DFT results

* MgAg2GeSe4 (Fmm2): DFT-PBEsol volume 25.3 Å³/atom
* A15 V3Ir (Pm-3n), -1.2% equibiaxial strain in (110): DFT-PBEsol (remark: doubtful) density of states within about 0.2 eV of the Fermi level 0.721 states/eV per atom
* FeNi5 (C2/m): EAM (force field) volume 11.0 Å³/atom
* Li2Sc2SiS6 (Cc): DFT-PBEsol energy of formation -1.41 eV/atom
* C12H6N2O2S (P21/c), P = 6 GPa: r2SCAN+D4 volume 8.7 Å³/atom; vs measured: C12H6N2O2S (P21/c) at ambient pressure: volume 10.99 Å³/atom (120 K, diffraction)
* C10H10Br2N2 (P-1), P = 4 GPa: rVV10 calculated smallest direct gap 0.798 eV
* Pd5GaP (P4/mmm): MACE-MPA-0 (machine-learned potential) volume 15.2 Å³/atom
* Hf2PdS6 (P-1): rev-vdW-DF2 volume 20.2 Å³/atom
* stannite Cu2ZnGeSe4 (I-42m), +2% biaxial strain in the (100) plane, other dimensions held: DFT-HSE06 calculated smallest direct gap 0.750 eV, energy relative to the unstrained cell 7.362 meV/atom, mean in-plane stress, positive in tension 2.604 GPa; vs measured: unstrained Cu2ZnGeSe4 (I-4): band gap 1.38 eV (powder, diffuse reflectance)
* V3Mn4Si (R-3m), -1% [1-100] uniaxial strain: PET-OMat-S (machine-learned potential) volume 11.6 Å³/atom
* Pd2AuAgSn4 (P-3m1): DFT-HSE06 density of states within about 0.2 eV of the Fermi level 0.294 states/eV per atom
* Mn3Sn2S2 (R-3m): PBEsol+DMFT largest lasting moment of a d shell in the paramagnet 2.036 μB, largest instantaneous moment of a d shell 2.638 μB
* CsHI2 (I4/mcm), -1.5% [100] uniaxial strain: DFT (LDA) hole mass (harmonic mean over directions) 0.758 m_e, energy relative to the unstrained cell 0.343 meV/atom, uniaxial stress, positive in tension -0.189 GPa
* Ti7Ge4 (R-3m): MACE-MPA-0 (machine-learned potential) lowest optical phonon at the zone centre (negative if imaginary) -33.11 cm⁻¹
* Mo4GaGeC2 (P-6m2), -1.5% [0001] uniaxial strain: DFT-PBEsol volume 13.0 Å³/atom
* ordered Sc0.25Ga0.25Al0.5N (P1): DFT-r2SCAN calculated band gap 3.69 eV
* Ag2ZnSc2S5 (Cm): DFT-HSE06 calculated smallest direct gap 2.590 eV
* MnFe (P-6m2), 64% unlike-species pairs, P-6m2 ordering: MEAM (force field) energy relative to the P-3m1 order 106.7 meV/atom
* Zr4CoPt3Ge4 (Pm): DFT-r2SCAN volume 16.7 Å³/atom
* Ta2Cd (I4/mmm): DFT-HSE06 volume 19.0 Å³/atom
* CoNiCu4Al4 (Cm), +0.5% [001] uniaxial strain: PET-OMat-S (machine-learned potential) energy relative to the unstrained cell 0.107 meV/atom, uniaxial stress, positive in tension 0.511 GPa
* Ca2ZnO2I2 (C2/m): DFT-HSE06 calculated smallest direct gap 4.308 eV, median energy of the optical transitions 7.692 eV
* Sc2SbS (Pmmn): optB88-vdW volume 22.0 Å³/atom
* NbInF3 (Pm-3m): PET-MAD-S 1.6 (machine-learned potential) (remark: without LO-TO splitting) top optical phonon 414 cm-1
* Li2CdSiS2Se2 (Cc): DFT-r2SCAN mean electron mass 0.24 m_e
* Al6Se5S (P3m1): rev-vdW-DF2 hole mass (harmonic mean over directions) 0.427 m_e
* LiHg2TlS4 (I-42m): PBEsol+D3(BJ) volume 23.8 Å³/atom
* Ba5As2OTe (P4/mmm), keeping the Ba5Sb2OTe lattice: DFT-r2SCAN calculated smallest direct gap 0.906 eV
* NaF5 (I41/amd): DFT-r2SCAN mean electron mass 0.47 m_e
* InGaAlSb3 (P3m1): PET-MAD-S 1.6 (machine-learned potential) (remark: without LO-TO splitting) top optical phonon 314 cm-1
* FeAg2CuO4 (P2/m), +4.5% shear, axes [010] and [001]: PET-OMat-S (machine-learned potential) (remark: doubtful: it relaxed to a cell whose proportions differ from the given one's by over 8%) energy relative to the unstrained cell 1.398 meV/atom, shear stress 0.866 GPa
* Sr3MoO6 (C2/m), at 10 GPa: DFT-HSE06 calculated band gap 3.75 eV